According to PET-OMAD-S (machine-learned potential), rhombohedral Pb4SnS5 (space group R-3m) has a V/N of 25.3 Å^3/atom.

According to PET-MAD-S 1.6 (machine-learned potential), tetragonal InGaAlN3 (space group I4mm) has a lowest zone-center optical phonon frequency (negative if imaginary) of 101.9 1/cm.

At the r²SCAN level, tetragonal La2BiAlO6 (space group I4/m) shows a V/N of 13.6 Å^3/atom.

When unstrained Ag3PO4 (P-43n) is measured, the volume is 13.68 Å³/atom (diffraction). According to r²SCAN, cubic Ag3PO4 (space group P-43n) ((001) biaxial strain, ε = +2.25%) has a V/N of 13.8 Å^3/atom.

At the PBEsol level, cubic VMnFeGa (space group F-43m) (ε_[111] = +3.6%, uniaxial) shows an orbital moment of the most magnetic element of 0.026 μB, an E(ε) − E(0) of 14.63 meV/atom and a stress along the uniaxial loading direction (positive for tension) of 10.95 GPa.

According to HSE06, orthorhombic SrCuO2 (shear strain of +2.25% between the [001] and [100] directions) has an electronic DOS in a window of about ±0.2 eV centered on the Fermi energy of 0.107 states/eV per atom.

According to HSE06, monoclinic Rb2LaSbTe3S (space group Pm) has a computed band gap Eg of 1.87 eV.

According to r²SCAN, Na2MnF6 (space group C2/m) (on the lattice of Ag2MnF6) has a net magnetization of 0.33 μ_B/atom.

According to PET-MAD-S 1.6 (machine-learned potential), monoclinic RbTlP (space group C2/m) has a bulk modulus of 25 GPa.

At the CAM-B3LYP level, orthorhombic CuAg3Mo2Te8 (space group F222) ((010) biaxial strain, ε = +2%) shows a computed direct band gap of 3.059 eV.

According to r²SCAN, cubic IrMn7 (space group Fm-3m) (+1% strain along the [001] axis, no transverse cell relaxation) has an electronic DOS in a window of about ±0.2 eV centered on the Fermi energy of 0.737 states/eV per atom, a spin polarisation near the Fermi level of -43.81 % and a largest atomic spin magnetic moment of 3.827 μB.

Experimentally, Mn3Si (Fm-3m) has a volume of 11.71 Å³/atom (diffraction). According to MACE-MPA-0 (machine-learned potential), D03 Mn3Si has a V/N of 10.9 Å^3/atom.